According to DFT-r2SCAN, ScHg₂AgSe₄ [I-42m, No. 121] has a mass density of 6.324 g/cc, a mean nearest-neighbor separation of 2.614 Å, a lattice parameter a of 6.126 Å, a length of lattice vector c of 12.17 Å and an average distance from the Sc site to its 4 nearest neighbors of 2.580 Å. According to DFT-HSE06, ZrTi2Pt3GeSi2 [Cm] has a mass density of 9.443 g/cc, a mean nearest-neighbor separation of 2.527 Å, a lattice parameter a of 13.97 Å, a b of 4.208 Å, a length of lattice vector c of 5.960 Å and an angle β between the conventional lattice vectors a and c of 115.2 °. According to DFT-r2SCAN, Ga₂ZnAgBa [I-4m2, No. 119] has a mass density of 6.588 g/cc, a mean nearest-neighbor separation of 2.805 Å, a lattice parameter a of 4.670 Å, a length of lattice vector c of 10.40 Å and an average distance from the Ag site to its 4 nearest neighbors of 2.675 Å. According to DFT-r2SCAN, GaRbPH [P3m1, No. 156] has a mass density of 3.642 g/cc, a mean nearest-neighbor separation of 2.082 Å, a lattice parameter a of 3.958 Å, a length of lattice vector c of 6.292 Å and an average distance from the Rb site to its 3 nearest neighbors of 2.665 Å. At the DFT-r2SCAN level, Ag2ZnGeS4 [I-42m] shows a mass density of 4.666 g/cc, a mean nearest-neighbor separation of 2.330 Å, a lattice parameter a of 5.321 Å, a length of lattice vector c of 12.12 Å and an average distance from the Ag site to its 4 nearest neighbors of 2.542 Å. Experimentally, it has a = 5.75, c = 10.343 Å (tetragonal). Experimentally, Ag2ZnGeS4 (tetragonal) has a density of 4.6799 g/cm³ (calculated from X-ray cell). According to DFT-r2SCAN, MgCaY₂Cs₂Se₆ [Amm2, No. 38] has a mass density of 4.071 g/cc, a mean nearest-neighbor separation of 2.852 Å, a lattice parameter a of 11.44 Å, a b of 4.333 Å, a length of lattice vector c of 16.16 Å and an average distance from the Ca site to its 4 nearest neighbors of 2.732 Å. At the DFT-r2SCAN level, Sn₂WZrSe₃S₅ [P1, No. 1] shows a mass density of 5.046 g/cc, a mean nearest-neighbor separation of 2.495 Å, a lattice parameter a of 7.230 Å, a b of 7.432 Å, a length of lattice vector c of 7.493 Å and an average nearest-neighbor distance around S (CN = 3) of 2.552 Å. According to DFT-r2SCAN, Ni₃Ti₂ [C2/m, No. 12] has a mass density of 7.209 g/cc, a mean nearest-neighbor separation of 2.466 Å, a lattice parameter a of 8.182 Å, a b of 3.582 Å, a length of lattice vector c of 5.838 Å and an angle β between the conventional lattice vectors a and c of 133.0 °. At the DFT-r2SCAN level, Cu₃Nb [I4/mmm, No. 139] shows a mass density of 8.962 g/cc, a mean nearest-neighbor separation of 2.574 Å, a lattice parameter a of 4.204 Å, a length of lattice vector c of 5.945 Å and an average distance from the Cu site to its 12 nearest neighbors of 2.707 Å. At the DFT-r2SCAN level, ZnNa₄Sb₂ [R-3m, No. 166] shows a mass density of 2.964 g/cc, a mean nearest-neighbor separation of 2.881 Å, a lattice parameter a of 5.370 Å, a length of lattice vector c of 26.97 Å and an average first-shell bond length around the Na site of 3.611 Å. According to DFT-r2SCAN, SrPdSi [P63/mmc] has a mass density of 5.207 g/cc, a mean nearest-neighbor separation of 2.722 Å, a lattice parameter a of 4.152 Å, a length of lattice vector c of 9.492 Å and an average distance from the Pd site to its 3 nearest neighbors of 2.397 Å. At the DFT-r2SCAN level, ordered In₀.₇₅Al₀.₂₅P₀.₂₅Sb₀.₇₅ [Amm2, No. 38] shows a mass density of 5.105 g/cc, a mean nearest-neighbor separation of 2.625 Å, a lattice parameter a of 4.447 Å, a b of 8.910 Å, a length of lattice vector c of 12.60 Å and an average distance from the P site to its 4 nearest neighbors of 2.612 Å. At the DFT-r2SCAN level, Na4AlInI6 [C2/m] shows a mass density of 3.819 g/cc, a mean nearest-neighbor separation of 3.229 Å, a lattice parameter a of 8.089 Å, a b of 14.09 Å, a length of lattice vector c of 8.085 Å and an angle β between the conventional lattice vectors a and c of 110.1 °. At the DFT-r2SCAN level, NbScSe₄ [P2/c, No. 13] shows a mass density of 5.176 g/cc, a mean nearest-neighbor separation of 2.589 Å, a lattice parameter a of 5.914 Å, a b of 7.568 Å, a length of lattice vector c of 6.507 Å and an angle β between the conventional lattice vectors a and c of 91.31 °. According to DFT-r2SCAN, Zn₃Ca₂Se₄Te [R3m, No. 160] has a mass density of 4.221 g/cc, a mean nearest-neighbor separation of 2.575 Å, a lattice parameter a of 4.225 Å, a length of lattice vector c of 54.95 Å and an average distance from the Ca site to its 4 nearest neighbors of 2.866 Å. At the DFT-r2SCAN level, TaW6 [R-3m] shows a mass density of 18.86 g/cc, a mean nearest-neighbor separation of 2.733 Å, a lattice parameter a of 4.502 Å, a length of lattice vector c of 19.32 Å and an average distance from the Ta site to its 8 nearest neighbors of 2.769 Å. According to DFT-PBEsol, LuSbTe [I4/mmm, No. 139] has a mass density of 8.958 g/cc, a mean nearest-neighbor separation of 3.040 Å, a lattice parameter a of 4.169 Å, a length of lattice vector c of 18.10 Å and an average distance from the Te site to its 5 nearest neighbors of 3.089 Å. According to DFT-r2SCAN, NbAuAl2 [P4/mmm] has a mass density of 8.738 g/cc, a mean nearest-neighbor separation of 2.816 Å, a lattice parameter a of 2.876 Å, a length of lattice vector c of 7.900 Å and an average distance from the Au site to its 8 nearest neighbors of 2.797 Å. According to DFT-PBEsol, CoNi₃Nb₂ [R-3m, No. 166] has a mass density of 9.349 g/cc, a mean nearest-neighbor separation of 2.494 Å, a lattice parameter a of 4.712 Å, a length of lattice vector c of 11.66 Å and an average distance from the Ni site to its 6 nearest neighbors of 2.362 Å. According to DFT-r2SCAN, Hf4C [Pm-3m] has a mass density of 12.76 g/cc, a mean nearest-neighbor separation of 2.466 Å, a lattice parameter a of 4.554 Å and an average distance from the C site to its 6 nearest neighbors of 2.277 Å. At the DFT-r2SCAN level, ordered PdIn₀.₇₅Ga₀.₂₅Sn [P-43m, No. 215] shows a mass density of 8.416 g/cc, a mean nearest-neighbor separation of 2.736 Å, a lattice parameter a of 6.378 Å, an average nearest-neighbor distance around In (CN = 4) of 2.789 Å and an average nearest-neighbor distance around Ga (CN = 4) of 2.682 Å. At the DFT-PBEsol level, B₄AsSb₃ [I-42m, No. 121] shows a mass density of 5.984 g/cc, a mean nearest-neighbor separation of 2.155 Å, a lattice parameter a of 5.122 Å, a length of lattice vector c of 10.23 Å and an average distance from the B site to its 4 nearest neighbors of 2.219 Å. According to DFT-r2SCAN, Al₃Ga₂RuSc₃ [P-62m, No. 189] has a mass density of 4.789 g/cc, a mean nearest-neighbor separation of 2.658 Å, a lattice parameter a of 6.634 Å, a length of lattice vector c of 4.151 Å and an average distance from the Ru site to its 9 nearest neighbors of 2.657 Å. At the DFT-PBEsol level, Mg2LaZnHg [Cmcm] shows a mass density of 6.404 g/cc, a mean nearest-neighbor separation of 2.828 Å, a lattice parameter a of 6.202 Å, a b of 12.26 Å, a length of lattice vector c of 6.187 Å and an average nearest-neighbor distance around Zn (CN = 5) of 2.744 Å. According to DFT-HSE06, SnCeO₄ [P4/nmm, No. 129] (2 + 2 superlattice) has a mass density of 7.467 g/cc, a mean nearest-neighbor separation of 2.252 Å, a lattice parameter a of 3.695 Å, a length of lattice vector c of 10.52 Å, an average nearest-neighbor distance around Ce (CN = 8) of 2.307 Å and an average nearest-neighbor distance around Sn (CN = 8) of 2.229 Å. At the DFT-r2SCAN level, Cs₂SeF₂BrCl₃ [Fmm2, No. 42] shows a mass density of 3.490 g/cc, a mean nearest-neighbor separation of 2.541 Å, a lattice parameter a of 10.37 Å, a b of 10.44 Å, a length of lattice vector c of 10.00 Å and an average nearest-neighbor distance for chlorine atoms of 2.439 Å. At the DFT-r2SCAN level, WTiN₂ [P-6m2, No. 187] shows a mass density of 9.499 g/cc, a mean nearest-neighbor separation of 2.035 Å, a lattice parameter a of 3.525 Å, a length of lattice vector c of 4.220 Å and an average distance from the Ti site to its 5 nearest neighbors of 2.065 Å. According to DFT-r2SCAN, ordered Cd₀.₇₅Zn₀.₂₅O [Cmmm, No. 65] has a mass density of 7.820 g/cc, a lattice parameter a of 6.551 Å, a b of 9.201 Å, a length of lattice vector c of 3.288 Å and an average distance from the Cd site to its 6 nearest neighbors of 2.347 Å. At the DFT-r2SCAN level, CaRbCsBrI₃ [Imm2, No. 44] shows a mass density of 3.619 g/cc, a mean nearest-neighbor separation of 3.211 Å, a lattice parameter a of 5.662 Å, a b of 6.098 Å, a length of lattice vector c of 19.11 Å and an average distance from the Br site to its 2 nearest neighbors of 2.831 Å. At the DFT-r2SCAN level, PdTeSe₄ [P2/m, No. 10] shows a mass density of 6.329 g/cc, a mean nearest-neighbor separation of 2.541 Å, a lattice parameter a of 4.761 Å, a b of 3.855 Å, a length of lattice vector c of 7.866 Å and an angle β between the conventional lattice vectors a and c of 91.67 °. According to DFT-PBEsol, MoPt2-type Pt₂V has a mass density of 17.23 g/cc, a mean nearest-neighbor separation of 2.674 Å, a lattice parameter a of 2.707 Å, a b of 3.784 Å, a length of lattice vector c of 8.304 Å and an average distance from the Pt site to its 12 nearest neighbors of 2.722 Å. Measurements on it find a = 2.724 Å (X-ray powder diffraction, on the paper's own axes). According to DFT-r2SCAN, Hf6Mo3TlIn2 [Cmmm] has a mass density of 12.38 g/cc, a mean nearest-neighbor separation of 2.914 Å, a lattice parameter a of 4.882 Å, a b of 14.65 Å, a length of lattice vector c of 6.722 Å and an average nearest-neighbor distance around In (CN = 14) of 3.218 Å.